HSE06 run on BiN2Sc4Sn [No. 187], (11-20) surface plane, 6.6 Å slab finished: calculated band gap = 0.00 eV
LDA run on Cl2HfSTe [No. 8] (remark: doubtful) finished: hole mass (harmonic mean over directions) = 0.637 m_e
HSE06 run on Mg3Pd2AuGa3 [P-62m], Mn substituting for Mg, 1 in 9 finished: density of states within about 0.4 eV of the Fermi level = 0.256 states/eV per atom, spin polarisation near the Fermi level = -0.40 %, net spin moment of the cell = 4.538 μB, largest spin moment on one atom = 4.507 μB
PBEsol run on Al5Sc6Zn [No. 65] finished: elastic Debye temperature = 451.1 K
HSE06 run on AgAuNi2Sn4 [No. 12] finished: density of states within about 0.4 eV of the Fermi level = 0.341 states/eV per atom
r²SCAN run on PdTe2 [Pa-3], Bi substituting for Te, 1 in 16 (remark: doubtful) finished: substitution energy = -0.05 eV
PBEsol run on AlInTe3 [No. 14], (010) surface plane, 4.1 Å slab finished: ionization potential = 5.22 eV
r²SCAN run on Y4RhNi [C2/c], (001) surface, 10.1 Å film finished: surface energy = 1.08 J/m²
PBEsol run on GeMg2Se4 [No. 121], (101) surface plane, 5.2 Å slab finished: surface energy = 0.20 J/m²
PET-OMat-S (machine-learned potential) run on BiCuSr [No. 160], (11-20) surface plane, 6.9 Å slab finished: surface energy = 0.59 J/m²
LDA run on AlMnS4Y [No. 74], Sn atom occupying an Al lattice site (Sn_Al), 1-in-4 replacement (remark: not the ground state; doubtful: the moment doesn't fit the electron count, so bands are partly filled on this k-mesh) finished: calculated gap between filled and empty levels = 0.000 eV
HSE06 run on Ba2CuPPd6 [No. 166], (10-10) surface plane, 7.8 Å slab (remark: doubtful: it includes the strain energy of another functional's geometry) finished: surface energy = 0.81 J/m²
r²SCAN run on NbPt2Ru [No. 123], neutral antisite Nb on the Ru sublattice (Nb_Ru), 32-atom cell, μi = μi(pure element) finished: formation energy = -0.05 eV
PET-MAD-S 1.6 (machine-learned potential) run on AgCu6 [No. 148] (remark: without LO-TO splitting) finished: highest zone-center phonon frequency = 218 cm⁻¹
MS-PBEl run on MgBi2O6 [P42/mnm], Ga substituting for Mg, 1 in 4 finished: calculated gap between filled and empty levels = 0.000 eV
r2SCAN+SOC run on Ge2Si3C5 [Imm2] finished: density of states within about 0.4 eV of the Fermi level = 0.116 states/eV per atom
PET-OMat-S (machine-learned potential) run on CoGaPtTi [No. 119] finished: volume = 13.9 Å³ per atom
HSE06 run on AsIn5NP3 [No. 8], (010) surface plane, 4.0 Å slab finished: calculated smallest direct gap = 2.547 eV
r2SCAN+rVV10 run on As7In8P [No. 25], Si atom occupying an As lattice site (Si_As) (site 5 of 5), 1-in-14 replacement finished: substitution energy = 1.76 eV
r2SCAN+SOC run on GeHfRu2 [No. 225], (110) surface plane, 6.6 Å slab (remark: doubtful: it includes the strain energy of another functional's geometry) finished: surface energy = 2.26 J/m²
r²SCAN run on GaPb5STe5 [No. 1], two solute atoms near each other (remark: doubtful: the reference from which the result counts may be unsound) finished: interaction energy of the pair (negative for attraction) = -0.271 eV
PET-OMat-S (machine-learned potential) run on HfSc2Ru4In [C2/m] finished: volume = 16.7 Å³ per atom
HSE06 run on MoW3 [No. 129], (100) surface plane, 9.4 Å slab finished: calculated band gap = 0.00 eV
PBEsol run on CsAc2F7 [Cmmm], (100) surface, 7.8 Å film finished: electron affinity = 1.64 eV
HSE06 run on IrMo3Ta4 [No. 47] finished: bulk modulus = 263 GPa
r²SCAN run on AlAsGaSb [No. 26], (010) surface plane, 7.2 Å slab finished: surface energy = 0.51 J/m²
PBEsol run on LaSeSn [No. 139], (100) surface plane, 8.4 Å slab finished: surface energy = 0.89 J/m²
MACE-MPA-0 (machine-learned potential) run on copper(II) molybdate (CuMoO4) [No. 15] finished: volume = 12.6 Å³ per atom [experiment: CuMoO4 (P-1): volume = 12.68 Å³/atom (diffraction)]
PBEsol run on Ge3MgO12Zn5 [No. 1] finished: mean electronic relative permittivity = 3.489, long-wavelength refractive index (mean over directions) = 1.868
HISS run on Y6Au5Sn [Cmmm], (010) surface, 22.8 Å film finished: density of states within about 0.2 eV of the Fermi level = 0.459 states/eV per atom
r2SCAN+SOC run on Ba3Ag4Sn2 [C2/m], (001) surface, 9.3 Å film finished: work function = 3.47 eV
r2SCAN+D3(BJ) run on MoS5SeSnW [No. 8] finished: volume = 20.2 Å³ per atom